Q: What does SevenNet-0 (machine-learned potential) give for Sc4InN5 (R-3m) (remark: without LO-TO splitting)?
A: The ω_max(Γ) is 634 cm⁻¹.

Q: What does PBE+D3(BJ) give for t-selenium (+1% (0001) biaxial strain, out-of-plane dimension fixed) (remark: without LO-TO splitting)?
A: The ω_max(Γ) is 204 cm⁻¹.
Experimentally, unstrained Se (trigonal, P3121) has a highest zone-centre phonon of 233 cm⁻¹ (vibrational spectroscopy).

Q: What does MACE-MPA-0 (machine-learned potential) give for CdHgSTe (R3m) (at 0.5 GPa) (remark: without LO-TO splitting)?
A: The ω_max(Γ) is 225 cm⁻¹.

Q: What does CHGNet 0.3.0 (machine-learned potential) give for tetragonal SrTiO3 (strontium titanate) (P4mm, No. 99) (remark: without LO-TO splitting)?
A: The ω_max(Γ) is 533 cm⁻¹.
Measurements on SrTiO3 (cubic perovskite, Pm-3m) find a highest zone-centre phonon of 546 cm⁻¹ (earlier experimental reports).

Q: What does LDA give for rhombohedral GeS (germanium monosulfide) (R3m, No. 160) (remark: without LO-TO splitting)?
A: The ω_max(Γ) is 155 cm⁻¹.

Task: estimate the PBEsol result for hexagonal HgCaOS (P6_3mc, No. 186) (+1.6% (0001) biaxial strain, out-of-plane dimension fixed) (remark: without LO-TO splitting).
Answer: ω_max(Γ) 496 cm⁻¹

Q: What does PBE give for wurtzite copper hydride (remark: without LO-TO splitting)?
A: The ω_max(Γ) is 1169 cm⁻¹.

Task: estimate the PBEsol result for Sc3AlN4 (P-6m2) (remark: without LO-TO splitting).
Answer: ω_max(Γ) 740 cm⁻¹